Simulation summary

| compound | space group | system | functional | result | experiment |
|---|---|---|---|---|---|
| V4O9 | C222_1 | temperature: 300 | Boltzmann equation in PET-OMat, on a structure that the potential relaxed and DFT didn't | coherence fraction κ_C/κ_L at 300 K (MLIP, BTE) 21.87 %; 4-phonon scattering normalised by total scattering for heat-transporting modes at 300 K (phonon Boltzmann equation, MLFF) 29.7 %; cutoff MFP giving half of the total lattice thermal conductivity at 300 K by the BTE with a machine-learned force field 8.3 nm; lattice thermal conductivity along the a axis at 300 K from the Boltzmann transport equation with a machine learning interatomic potential 1.24 W/m-K; lattice thermal conductivity along the b axis at 300 K from the Boltzmann transport equation with a machine-learning potential 1.77 W/m-K; c-axis lattice thermal conductivity at 300 K from the Boltzmann transport equation with a machine-learned potential 2.07 W/m-K | - |
| LiNbO3-type MgTiO3 | R3c | - | r²SCAN+U | bulk elastic modulus 178 GPa | MgTiO3 (R-3): bulk modulus = 161 GPa (single crystal, high-pressure single-crystal X-ray diffraction) |